Simulation summary

| Crystal | Symmetry | Case | Theory | Result | measured |
|---|---|---|---|---|---|
| C₁₀H₁₂N₂O₈S₂ | P-1 | - | HSE06+D3 | a-axis lattice constant 6.716 Å; cell parameter along the b axis 7.093 Å; lattice parameter c 7.963 Å; crystallographic density Dx 1.666 g/cm^3; mean nearest-neighbor separation 1.179 Å | - |
| YTaN₂O | P4mm | at 5 GPa | HSE06 | a-axis lattice constant 3.946 Å; lattice parameter c 4.159 Å; crystallographic density Dx 8.047 g/cm^3; mean nearest-neighbor separation 2.014 Å; shortest O–neighbor distance in the first coordination shell 1.863 Å; maximum first-shell bond length around oxygen 1.863 Å | - |
| cubic spinel Ge₂SiN₄ | - | - | PBEsol | a-axis lattice constant 8.073 Å; crystallographic density Dx 5.792 g/cm^3; mean nearest-neighbor separation 1.853 Å; shortest N–neighbor distance in the first coordination shell 1.799 Å; maximum first-shell bond length around nitrogen 1.989 Å | - |
| GeIn₄STe₆ | P-3m1 | - | r2SCAN+rVV10 | a-axis lattice constant 4.186 Å; lattice parameter c 23.32 Å; crystallographic density Dx 6.238 g/cm^3; mean nearest-neighbor separation 2.882 Å | - |
| Sc₂Sb | P4/nmm | - | r2SCAN | a-axis lattice constant 4.225 Å; lattice parameter c 7.823 Å; crystallographic density Dx 5.033 g/cm^3; mean nearest-neighbor separation 2.958 Å | a = 4.211, c = 7.814 Å (293 K, diffraction) |
| ordered MoReS₁.₅Te₂.₅ | P3m1 | at 0.5 GPa | r2SCAN+rVV10 | a-axis lattice constant 3.418 Å; lattice parameter c 26.43 Å; crystallographic density Dx 8.061 g/cm^3; mean nearest-neighbor separation 2.582 Å; shortest Te–neighbor distance in the first coordination shell 2.679 Å; maximum first-shell bond length around tellurium 2.715 Å | - |
| NiWSe₄ | P2/c | uniaxial strain ε = -1.5% along [100] | r2SCAN | a-axis lattice constant 5.350 Å; cell parameter along the b axis 7.007 Å; lattice parameter c 6.145 Å; crystallographic density Dx 8.053 g/cm^3; mean nearest-neighbor separation 2.425 Å; shortest Ni–neighbor distance in the first coordination shell 2.406 Å | - |
| Ba₃FeSn₂O₉ | P-3m1 | at 2.5 GPa | r2SCAN | a-axis lattice constant 5.731 Å; lattice parameter c 7.031 Å; crystallographic density Dx 7.052 g/cm^3; mean nearest-neighbor separation 2.166 Å; shortest O–neighbor distance in the first coordination shell 1.962 Å; maximum first-shell bond length around oxygen 2.075 Å | - |
| Hf₂Zr₃N₄ | P-3m1 | - | r2SCAN | a-axis lattice constant 3.220 Å; lattice parameter c 13.21 Å; crystallographic density Dx 9.609 g/cm^3; mean nearest-neighbor separation 2.266 Å; shortest Hf–neighbor distance in the first coordination shell 2.228 Å; maximum first-shell bond length around hafnium 2.252 Å | - |
| Ga₃Se₂S | P3m1 | - | HSE06+D3 | a-axis lattice constant 3.704 Å; lattice parameter c 24.38 Å; crystallographic density Dx 4.577 g/cm^3; mean nearest-neighbor separation 2.416 Å; shortest S–neighbor distance in the first coordination shell 2.364 Å; maximum first-shell bond length around sulfur 2.364 Å | - |
| ordered Ba₀.₅Ca₀.₅Al₂O₄ | Pm | -2.25% isotropic strain within the (100) plane | HSE06 | a-axis lattice constant 5.684 Å; cell parameter along the b axis 3.742 Å; lattice parameter c 7.284 Å; crystallographic density Dx 4.499 g/cm^3; mean nearest-neighbor separation 1.954 Å; shortest Ca–neighbor distance in the first coordination shell 2.451 Å | - |
| Ag₂S₃ | R-3m | at 5 GPa | r2SCAN+D3(BJ) | a-axis lattice constant 3.605 Å; lattice parameter c 22.30 Å; crystallographic density Dx 6.194 g/cm^3; mean nearest-neighbor separation 2.520 Å; shortest Ag–neighbor distance in the first coordination shell 2.506 Å; maximum first-shell bond length around silver 2.577 Å | - |
| Cd3Zn2Te5 | Cm | - | PBEsol | a-axis lattice constant 14.84 Å; cell parameter along the b axis 4.458 Å; lattice parameter c 10.95 Å; crystallographic density Dx 5.822 g/cm^3; mean nearest-neighbor separation 2.683 Å; β (conventional cell) 119.4 deg | - |
| PtAu₅ | P-62m | - | r2SCAN | a-axis lattice constant 4.965 Å; lattice parameter c 4.831 Å; crystallographic density Dx 19.00 g/cm^3; mean nearest-neighbor separation 2.843 Å; shortest Au–neighbor distance in the first coordination shell 2.820 Å; maximum first-shell bond length around gold 2.936 Å | - |
| CsHI₂ | I4/mcm | - | HSE06 | a-axis lattice constant 8.428 Å; lattice parameter c 9.935 Å; crystallographic density Dx 3.649 g/cm^3; mean nearest-neighbor separation 2.437 Å; shortest I–neighbor distance in the first coordination shell 1.908 Å; maximum first-shell bond length around iodine 1.908 Å | - |
| EuCuSF | P4/nmm | - | PBEsol | a-axis lattice constant 3.834 Å; lattice parameter c 8.467 Å; crystallographic density Dx 7.112 g/cm^3; mean nearest-neighbor separation 2.415 Å | a = 3.949, c = 8.642 Å (diffraction) |
| Nb₄Al | Fmmm | uniaxial strain ε = -1.5% along [001] | r2SCAN | a-axis lattice constant 3.423 Å; cell parameter along the b axis 4.456 Å; lattice parameter c 22.84 Å; crystallographic density Dx 7.601 g/cm^3; mean nearest-neighbor separation 2.786 Å; shortest Nb–neighbor distance in the first coordination shell 2.770 Å | - |
| ordered Mg₀.₅Zn₀.₅Te | Pmn2₁ | uniaxial strain ε = +2% along [100] | HSE06 | a-axis lattice constant 4.529 Å; cell parameter along the b axis 8.935 Å; lattice parameter c 6.231 Å; crystallographic density Dx 4.543 g/cm^3; mean nearest-neighbor separation 2.695 Å; shortest Zn–neighbor distance in the first coordination shell 2.663 Å | - |
| Al₂TeS₄ | C2/m | - | HSE06+D3 | a-axis lattice constant 12.53 Å; cell parameter along the b axis 3.708 Å; lattice parameter c 9.141 Å; crystallographic density Dx 3.029 g/cm^3; mean nearest-neighbor separation 2.294 Å; β (conventional cell) 126.9 deg | - |
| Sc₃NiZn₂ | P-3m1 | at 9 GPa | r2SCAN | a-axis lattice constant 4.496 Å; lattice parameter c 5.526 Å; crystallographic density Dx 5.568 g/cm^3; mean nearest-neighbor separation 2.734 Å; shortest Zn–neighbor distance in the first coordination shell 2.735 Å; maximum first-shell bond length around zinc 3.217 Å | - |
| Li₂MgSiS₄ | I-4 | +1% isotropic strain within the (001) plane | HSE06 | a-axis lattice constant 5.641 Å; lattice parameter c 10.23 Å; crystallographic density Dx 1.984 g/cm^3; mean nearest-neighbor separation 2.253 Å; shortest Si–neighbor distance in the first coordination shell 2.129 Å; maximum first-shell bond length around silicon 2.129 Å | - |
| ordered Rb₂Te₀.₅S₀.₅Se₂ | Cm | +2.4% isotropic strain within the (100) plane | HSE06 | a-axis lattice constant 10.94 Å; cell parameter along the b axis 8.122 Å; lattice parameter c 8.324 Å; crystallographic density Dx 3.672 g/cm^3; mean nearest-neighbor separation 2.811 Å; shortest Te–neighbor distance in the first coordination shell 2.540 Å | - |
| TiCoGe | P-62m | - | PBEsol | a-axis lattice constant 6.087 Å; lattice parameter c 3.720 Å; crystallographic density Dx 7.487 g/cm^3; mean nearest-neighbor separation 2.438 Å; shortest Co–neighbor distance in the first coordination shell 2.359 Å; maximum first-shell bond length around cobalt 2.945 Å | a = 6.222, c = 3.728 Å (Fe2P type) |
| LiCrO2 | C2/m | - | PBEsol | a-axis lattice constant 4.853 Å; cell parameter along the b axis 2.905 Å; lattice parameter c 5.078 Å; crystallographic density Dx 4.455 g/cm^3; mean nearest-neighbor separation 2.002 Å; β (conventional cell) 108.8 deg | - |